First-principles data

Q: What does r2SCAN meta-GGA give for MgZnHf2O6 (R3) (-2.4% biaxial strain in the (0001) plane)?
A: The lattice parameter a is 5.177 Å, the c is 14.34 Å, the ρ is 8.125 g cm⁻³, the mean nearest-neighbour distance is 2.003 Å, the shortest Zn–X distance (X in the first shell) is 2.031 Å and the longest Zn–X distance (X = first-shell neighbor) is 2.246 Å.

Task: estimate the DFT (PBEsol) result for TiGeSi (F222).
Answer: lattice parameter a 4.882 Å, unit cell dimension b 8.355 Å, c 8.632 Å, ρ 5.606 g cm⁻³, mean nearest-neighbour distance 2.575 Å and shortest Si–X distance (X in the first shell) 2.574 Å

Task: estimate the r2SCAN meta-GGA result for LiBiV4O12 (P-1) (at 5 GPa).
Answer: lattice parameter a 4.947 Å, unit cell dimension b 6.717 Å, c 7.029 Å, ρ 5.012 g cm⁻³, mean nearest-neighbour distance 1.770 Å and shortest Li–X distance (X in the first shell) 2.132 Å

Task: estimate the DFT (PBE) result for Sr2ScS3F (I4mm, No. 107) (at a pressure of 1.5 GPa).
Answer: lattice parameter a 4.955 Å, c 13.69 Å, ρ 3.314 g cm⁻³, mean nearest-neighbour distance 2.434 Å, shortest F–X distance (X in the first shell) 2.199 Å and longest F–X distance (X = first-shell neighbor) 2.421 Å

Q: What does PBE+D3(BJ) give for PbSnAs2 (R3m)?
A: The lattice parameter a is 4.175 Å, the c is 26.77 Å, the ρ is 5.864 g cm⁻³, the mean nearest-neighbour distance is 2.667 Å, the shortest Sn–X distance (X in the first shell) is 2.598 Å and the longest Sn–X distance (X = first-shell neighbor) is 2.687 Å.

Task: estimate the r2SCAN meta-GGA result for stannite Cu2HgSiTe4 (I-42m, No. 121).
Answer: lattice parameter a 6.152 Å, c 11.84 Å, ρ 6.418 g cm⁻³, mean nearest-neighbour distance 2.596 Å, shortest Cu–X distance (X in the first shell) 2.572 Å and longest Cu–X distance (X = first-shell neighbor) 2.572 Å
Experimentally, Cu2HgSiTe4 (I-42m) has a = 6.092, c = 11.831 Å (stannite, 300 K) and a density of 6.551 g/cm³ (stannite, 300 K, X-ray).

Task: estimate the r2SCAN meta-GGA result for AgCu2Al (R3m, No. 160).
Answer: lattice parameter a 4.250 Å, c 20.94 Å, ρ 7.966 g cm⁻³, mean nearest-neighbour distance 2.536 Å, shortest Cu–X distance (X in the first shell) 2.433 Å and longest Cu–X distance (X = first-shell neighbor) 3.125 Å

Task: estimate the DFT (PBE) result for Ba2FeTaO6 (P4/mmm, No. 123) (remark: not the ground state).
Answer: lattice parameter a 4.026 Å, c 8.488 Å, ρ 7.331 g cm⁻³ and mean nearest-neighbour distance 2.158 Å

Task: estimate the r2SCAN meta-GGA result for Se (C2/m).
Answer: lattice parameter a 6.942 Å, unit cell dimension b 3.813 Å, c 5.201 Å, ρ 5.721 g cm⁻³, mean nearest-neighbour distance 2.641 Å and ∠(a, c) of the conventional cell 92.55 degrees
Experimentally, Se (phase not stated) has a density of 4800 kg/m³ (at STP).

Task: estimate the DFT (PBEsol) result for CuInW2O8 (P2, No. 3) (uniaxial strain ∥ [001]: +1%).
Answer: lattice parameter a 4.760 Å, unit cell dimension b 5.767 Å, c 5.036 Å, ρ 8.099 g cm⁻³, mean nearest-neighbour distance 1.902 Å and shortest Cu–X distance (X in the first shell) 2.073 Å

Q: What does PBE+D3(BJ) give for WMoS4 (P-6m2, No. 187) ((0001)-plane biaxial strain: +2.25%)?
A: The lattice parameter a is 3.223 Å, the c is 12.03 Å, the ρ is 6.263 g cm⁻³, the mean nearest-neighbour distance is 2.419 Å, the shortest W–X distance (X in the first shell) is 2.422 Å and the longest W–X distance (X = first-shell neighbor) is 2.422 Å.

Q: What does r2SCAN meta-GGA give for Ge5Si11 (Pm, No. 6) ((001)-plane biaxial strain: -0.5%)?
A: The lattice parameter a is 6.706 Å, the unit cell dimension b is 3.877 Å, the c is 12.93 Å, the ρ is 3.372 g cm⁻³, the mean nearest-neighbour distance is 2.365 Å and the shortest Ge–X distance (X in the first shell) is 2.367 Å.

Task: estimate the PBE+U result for RbV3F10 (Pmma).
Answer: lattice parameter a 7.852 Å, unit cell dimension b 7.414 Å and c 6.601 Å

Q: What does PBE+U give for perovskite SmMnO3?
A: The lattice parameter a is 5.940 Å, the unit cell dimension b is 7.574 Å and the c is 5.417 Å.
Experimentally, it has a = 5.865, b = 7.48, c = 5.369 Å (diffraction, on the paper's own axes).

Q: What does DFT (PBE) give for LiGdOS (P4/nmm, No. 129) ((001)-plane biaxial strain: +0.5%)?
A: The lattice parameter a is 3.899 Å, the c is 8.591 Å, the ρ is 5.397 g cm⁻³, the mean nearest-neighbour distance is 2.352 Å, the shortest S–X distance (X in the first shell) is 2.433 Å and the longest S–X distance (X = first-shell neighbor) is 2.433 Å.

Q: What does DFT (PBE) give for Co4Ni4Si3Ge (Pm, No. 6) (uniaxial strain ∥ [010]: +2%)?
A: The lattice parameter a is 4.982 Å, the unit cell dimension b is 3.806 Å, the c is 7.047 Å, the ρ is 7.798 g cm⁻³, the mean nearest-neighbour distance is 2.326 Å and the shortest Si–X distance (X in the first shell) is 2.255 Å.